Calculated properties

Task: estimate the v2-sregTM result for BaMgS2O8 (R-3).
Answer: hole eff. mass (directional harmonic avg.) 2.790 m0

Task: estimate the DFT-LDA result for TaNb2 (Cmmm).
Answer: mean density of states in a window of roughly ±0.2 eV centred on E_F 1.492 states/eV per atom

Task: estimate the r2SCAN-L result for a neutral Mg-on-Y antisite in tetragonal MgY₂ScC (P4/mmm, no. 123) (40-atom supercell, elemental reference states) (remark: doubtful: it includes the strain energy of another functional's geometry).
Answer: energy of formation 1.2 eV

Q: What does SevenNet-l3i5 (machine-learned potential) give for rock salt plutonium monoantimonide?
A: The volume is 31 Å^3/atom.
Experiment gives PuSb (Fm-3m) a volume of 30.39 Å³/atom (diffraction).